First-principles data

[vdW-DF3-opt2] Cs2CuCl4 (space group Pnma): bulk modulus B = 16 GPa; vs measured: bulk modulus = 15 GPa
[TASK] 2H-SnS2 (space group P-3m1, #164), lattice parameters and atomic positions from r2SCAN+rVV10: theoretical min. direct gap = 2.67 eV; vs measured: smallest direct gap = 2.88 eV (optical measurement)
[AM05] Gd(NO3)(OH)2 (space group P2_1, #4) (remark: in its own antiferromagnetic order): net spin moment = 0.0 μB per atom
[r²SCAN+D4] bertrandite (Be4Si2O7(OH)2): shear modulus (isotropic average) = 80.5 GPa, polycrystalline Young's modulus E = 178 GPa, ν_iso = 0.106, second-order elastic constant C11 = 224 GPa, second-order elastic constant C12 = 5.5 GPa, second-order elastic constant C13 = 23.9 GPa